GFN1-xTB (tight binding) gives ordered PbSe0.5Te0.5 (space group No. 123) (uniaxial [110] strain of +0.75%) a volume per atom of 28.5 Å³/atom. DFT-LDA gives AgAuNi4Sn4 (space group Pm) (+1.2% uniaxial strain along [010]) a volume per atom of 16.2 Å³/atom. DFT (PBEsol) gives CaTiAsBr (space group No. 25) a volume per atom of 22.5 Å³/atom. DFT (PBE) predicts that Pt3NiGeSi3 (space group No. 6) (under 12 GPa pressure) has a volume per atom of 14.1 Å³/atom. MACE-MPA-0 (machine-learned potential) gives ordered AgIn0.5Ga0.5Te2 (space group No. 40) a volume per atom of 33.8 Å³/atom. PET-OMat-S (machine-learned potential) predicts that In2AlGaAs4 (space group Pm) (+0.75% biaxial strain in the (010) plane) has a volume per atom of 26.8 Å³/atom. r2SCAN meta-GGA predicts that Hf3ZrTi2N6 (space group No. 2) ((001) in-plane biaxial strain of +0.8%) has a volume per atom of 11.2 Å³/atom. DFT (PBEsol) predicts that SiGe (space group C2/c) (at 1 GPa) has a volume per atom of 21.2 Å³/atom. DFT (PBE) predicts that ordered HgSe0.4Te0.6 (space group No. 160) ((001) in-plane biaxial strain of +3%) has a volume per atom of 35.6 Å³/atom. PBE+U gives CaVF5 (space group No. 15) a volume per atom of 15.2 Å³/atom. MACE-MPA-0+D3(BJ) (machine-learned potential) gives La2ScAl3O9 (space group No. 65) a volume per atom of 10.4 Å³/atom. PET-OMat-S (machine-learned potential) gives Mn2AlB2 MAB phase (space group Cmmm) (+0.5% uniaxial strain along [100]) a volume per atom of 9.1 Å³/atom. When unstrained Mn2AlB2 (Cmmm) is measured, the volume is 9.35 Å³/atom (diffraction). rev-vdW-DF2 predicts that CdSiAsCl (space group No. 156) has a volume per atom of 25.7 Å³/atom. DFT (PBE) gives Ho4Ni13C4 (space group No. 65) a volume per atom of 12.8 Å³/atom. PET-MAD-S 1.6 (machine-learned potential) predicts that In3Ga2AlSb6 (space group No. 8) has a volume per atom of 32.0 Å³/atom. DFT (PBEsol) predicts that Li2Sb2O3Te3 (space group R3) (-3% uniaxial strain along [0001]) has a volume per atom of 20.3 Å³/atom. MACE-MPA-0 (machine-learned potential) predicts that Hf3Ru2CoAs3 (space group No. 38) ((001) in-plane biaxial strain of +1.5%) has a volume per atom of 16.1 Å³/atom. DFT (PBE) predicts that Ti7NbC4 (space group No. 160) ((10-10) in-plane biaxial strain of +1.2%) has a volume per atom of 13.7 Å³/atom. MEAM (force field) gives Mn2Fe3 (space group No. 69) ((001) in-plane biaxial strain of -2.4%) a volume per atom of 11.6 Å³/atom. MACE-MPA-0 (machine-learned potential) predicts that ZnIn2SnO6 (space group No. 187) has a volume per atom of 13.2 Å³/atom. SevenNet-l3i5 (machine-learned potential) predicts that BaNiSe2 (space group No. 166) has a volume per atom of 24.6 Å³/atom. PET-MAD-S 1.6 (machine-learned potential) gives Ta3As5 (space group No. 47) (under 8 GPa pressure) a volume per atom of 16.2 Å³/atom. r2SCAN+SOC gives ThPb3 (space group Pm-3m) a volume per atom of 29.2 Å³/atom. In experiments on ThPb3 (Pm-3m), the volume is 28.68 Å³/atom (diffraction). revTPSS predicts that Li2SnTeO6 (space group No. 146) has a volume per atom of 10.5 Å³/atom. When Li2SnTeO6 (Pnn2) is measured, the volume is 10.89 Å³/atom (diffraction).